First-principles data

- diamond-cubic germanium: GFN1-xTB (tight binding) Vickers hardness (empirical estimate) 4.922 GPa, longitudinal speed of sound in a polycrystal 4.776 km/s, transverse speed of sound in a polycrystal 2.567 km/s, elastic Debye temperature 294.3 K; vs observed: Knoop hardness = 7.65 GPa, longitudinal speed of sound = 5.32 km/s, transverse speed of sound = 3.207 km/s (cubic, 0 K), Debye temperature = 373 K (calorimetric)